DFT results

Formula & Space group & Case & lab value & Theory & Result \\
\hline
CuGa5S8 & F-43m & P on S's site & - & the study of a defect (r2SCAN, against HSE06's band edges) & ΔE_f of the defect at midgap under optimal growth conditions for its formation 1.06 eV \\
ZnCd₄Te₅ & I4̄, tetragonal & - & Cd0.8Zn0.2Te (alloy, F-43m): optical gap 1.57 eV (300 K, transmission cut-on energy, optical transmission) & r2SCAN+rVV10 & theoretical E_g (direct) 1.28 eV \\
B3 BeSe & - & - & bulk modulus 92.2 GPa (zinc blende (B3), powder, 300 K) & r²SCAN & bulk modulus K 80 GPa \\
Bi₃SbS₆ & P2₁/m, monoclinic & - & - & HSE06 & theoretical E_g (direct) 1.63 eV; theoretical SOC-corrected band gap 1.20 eV \\
Ga2GeTe & I-42d & - & - & HSE06 & theoretical E_g (direct) 1.03 eV; theoretical SOC-corrected band gap 0.84 eV \\
Ti3RhN & Cmcm & interstitial Si & - & r²SCAN & ΔV on adding one Si atom 17.8 Å^3; change in total magnetic moment of the cell on adding one Si atom 0.00 μ_B \\
Te₂O₅ & P2₁, monoclinic & - & - & G0W0 with spin-orbit coupling & theoretical bandgap 3.94 eV \\
TeSe6Cl2 & C2/c & Sb on Te's site & - & r2SCAN+rVV10, against HSE06's band edges & deepest defect level measured from the nearest band edge 0.79 eV; donor ionization energy 1.84 eV; dopant acceptor ionization energy E_A − E_V 0.79 eV \\